crystal  symmetry  functional  remark  E_f [eV/atom]  observed
Be2Pb2PAs3  C2  optB88-vdW  doubtful: it includes the strain energy of another functional's geometry  -0.05  -
ordered Sr0.5Ca0.5SnTe1.5S0.5  #6  hybrid DFT (HSE06)  -  -1.07  -
NaCdBi  #216  SOGGA  -  -0.15  -
ScY4N5  #87  PET-MAD-S 1.6 (machine-learned potential)  -  -2.01  -
Mg2TiO4  #12  DFT-LDA  -  -3.10  Mg2TiO4 (alloy, Fd-3m): formation enthalpy = -2163 kJ/mol (298 K, quoted from thermochemical tables)
Ta2Nb2W4BC3  #8  DFT (PBEsol)  -  -0.38  -
CaZnGe  P63/mmc  SevenNet-0 (machine-learned potential)  -  -0.54  -
ordered Cs0.5Rb0.5ZnSb  #164  hybrid DFT (HSE06)  doubtful: it includes the strain energy of another functional's geometry  -0.47  -
TiNiSi4  #123  DFT (PBEsol)  -  -0.45  -
SrZn2PtGe  #107  DFT-LDA  -  -0.58  -
BaTaNbO6  #8  AM05  -  -2.97  -
ordered In0.25Ga0.5Al0.25Sb0.75As0.25  #38  DFT (PBEsol)  -  -0.13  -
ordered In0.4Sc0.6N  #160  MACE-MPA-0 (machine-learned potential)  -  -0.97  -
HfSnSe2Te2  P-3m1  r2SCAN+rVV10  doubtful: it includes the strain energy of another functional's geometry  -0.71  -
CuAl7  C2/m  hybrid DFT (HSE06)  doubtful: it includes the strain energy of another functional's geometry  -0.02  -
Cu2HgSiSTe2Se  #8  DFT (PBEsol)  -  -0.19  -